Simulation summary

Q: What does PBE give for Al3Ga2P3As2 (R3m, No. 160) (+1.5% biaxial strain in the (0001) plane, other dimensions held)?
A: The m_e* is 0.11 mₑ.

Q: What does PBEsol give for AlGa3O6 (R3, No. 146)?
A: The volume per atom is 9 Å^3/atom.

Task: estimate the r²SCAN result for Ti3C2 MXene (P6_3/mmc, No. 194).
Answer: density of states N(E) averaged over approximately E_F ± 0.2 eV 0.323 states/eV per atom

Task: estimate the B3LYP result for GaCdInO4 (R3m).
Answer: calculated energy band gap 2.6 eV

Task: estimate the LDA result for InGa2Al2P5 (Imm2).
Answer: m_e* 0.34 mₑ

Q: What does PBE give for Al2PSb (R3m)?
A: The frequency of the lowest Γ-point optical mode (negative values denote imaginary frequencies) is 74.36 cm-1.

Q: What does PBEsol give for Zn3MgO4 (P-43m, No. 215) (+3% uniaxial strain along [001]) (remark: doubtful)?
A: The σ (uniaxial, tension positive) is 1.884 GPa.

Task: estimate the PBE result for Mg2CdZnO4 (P4/mmm).
Answer: volume per atom 11 Å^3/atom

Task: estimate the PBEsol result for a sheet of CuSn5O6 (remark: doubtful).
Answer: workfunction 4.9 eV

Task: estimate the r²SCAN result for Zr2SrBaO6 (Cmcm, No. 63) (-0.8% biaxial strain in the (001) plane).
Answer: maximum first-shell bond length around oxygen 2.113 Å and strain perpendicular to the (001) plane 0.578 %

Q: What does PBE give for indium niobate (Pmn2_1, No. 31) (on the lattice of BiNbO4)?
A: The mean nearest-neighbor separation is 1.938 Å and the average distance from the In site to its 5 nearest neighbors is 2.126 Å.

Q: What does vdW-DF-cx give for Pb2GaVO6 (P4/mmm) (at 12 GPa)?
A: The calculated energy band gap is 0.0 eV.

Experiment gives HCdOCl (P63mc) a volume of 14.87 Å³/atom (diffraction).
Q: What does LDA give for HCdOCl (P6_3mc, No. 186)?
A: The volume per atom is 14 Å^3/atom.

Q: What does PET-OMat-S+D3(BJ) (machine-learned potential) give for SnGe5N8 (R-3m)?
A: The volume per atom is 11 Å^3/atom.

Task: estimate the SevenNet-0 (machine-learned potential) result for CuZnCeO4 (I4mm, No. 107).
Answer: c11 217.4 GPa, c12 127.7 GPa, c13 -4.16 GPa, c33 78.21 GPa and c44 -36.57 GPa

Q: What does revPBE give for BiFeS3 (R3m) (remark: doubtful)?
A: The net magnetization is 0.6 μB per atom.

Task: estimate the r²SCAN result for ScTaO4 (P-4m2) (on the lattice of YTaO4).
Answer: direction-averaged hole mass m_h (harmonic mean) 1.536 mₑ

Task: estimate the PBE result for hcp copper (at 6 GPa).
Answer: frequency of the lowest Γ-point optical mode (negative values denote imaginary frequencies) 113.1 cm-1

Q: What does PBEsol give for Pb4Sn2Sb2O13 (Imm2)?
A: The volume per atom is 14 Å^3/atom.

Q: What does r²SCAN give for MoHfN2 (P-3m1, No. 164) (P-3m1 order with 25% unlike pairs)?
A: The volume per atom is 11 Å^3/atom.

In the lab, unstrained LaNiSi (I41md) shows a = 4.178, c = 14.066 Å (powder XRD).
Q: What does r²SCAN give for LaNiSi (I41md) (-4.5% biaxial strain in the (001) plane)?
A: The length of lattice vector a is 4.000 Å, the length of lattice vector c is 14.63 Å, the density is 6.406 g/cm^3, the mean nearest-neighbor separation is 2.590 Å, the shortest Si–X distance (X in the first shell) is 2.354 Å and the maximum first-shell bond length around silicon is 2.416 Å.

Q: What does MACE-MPA-0 (machine-learned potential) give for LaCa2CP (P4mm, No. 99) (at 6 GPa)?
A: The volume per atom is 22 Å^3/atom.

Q: What does PBEsol give for Ti2Mo2CN (Imm2) (-1.6% biaxial strain in the (100) plane)?
A: The volume per atom is 12 Å^3/atom.

Q: What does PBEsol give for a 2D sheet of InBi2SbTe6 (+0.5% biaxial strain in its plane) (remark: doubtful)?
A: The ionization energy is 5.2 eV.

Q: What does r²SCAN+D3(BJ) give for Al3GaP3As (R3m, No. 160) (-1.2% uniaxial strain along [0001])?
A: The calculated smallest direct gap is 2.201 eV.

Q: What does PBEsol give for Ti2WNbO8 (P2/m, No. 10) (+2% biaxial strain in the (010) plane)?
A: The density of states N(E) averaged over approximately E_F ± 0.4 eV is 0.465 states/eV per atom, the strain energy per atom is 10.41 meV per atom and the mean in-plane stress σ_∥ (positive = tensile) is 8.055 GPa.

Task: estimate the LDA+SOC result for HfTa2C3 (Immm) (-1.5% biaxial strain in the (001) plane, other dimensions held).
Answer: density of states N(E) averaged over approximately E_F ± 0.2 eV 0.272 states/eV per atom

Measurements on Cs2SnI6 (Fm-3m) find a volume of 43.67 Å³/atom (293 K, diffraction).
Q: What does LDA give for cesium tin(IV) iodide (Fm-3m, No. 225)?
A: The volume per atom is 40 Å^3/atom.

Q: What does PET-MAD-S 1.6 (machine-learned potential) give for Cs2In2Br3F3 (R3m)?
A: The formation enthalpy is -2.1 eV per atom.

Q: What does GFN1-xTB (tight binding) give for B5NP4 (Cm, No. 8) (-3% uniaxial strain along [010], other dimensions held)?
A: The calculated smallest direct gap is 2.232 eV.

Q: What does rSCAN give for Ag2CO3 (P21/m) (+3.6% shear strain between [100] and [010]) (remark: doubtful)?
A: The direction-averaged hole mass m_h (harmonic mean) is 1.151 mₑ.

Q: What does PBEsol give for BaB2ZrO6 (R-3) (-1% biaxial strain in the (0001) plane)?
A: The m_e* is 1.57 mₑ.